hexagonal nickel monoantimonide (+2% uniaxial strain along [0001], other dimensions held) was studied in r2SCAN, where its mean distance to the nearest neighbour equals 2.617 Å, its shortest distance from Sb to its first shell of neighbours equals 2.617 Å and its longest distance from Sb to its first shell of neighbours equals 2.617 Å.
Within GFN1-xTB (tight binding), ordered W0.5Mo0.5SSe (space group P-6m2, #187) (-0.75% uniaxial strain along [1-100]) is found to have a calculated smallest direct gap of 1.466 eV. Experiment gives W0.5Mo0.5SSe (alloy, P63/mmc) an optical gap of 1.74 eV (nanostructure, UV-Vis absorbance).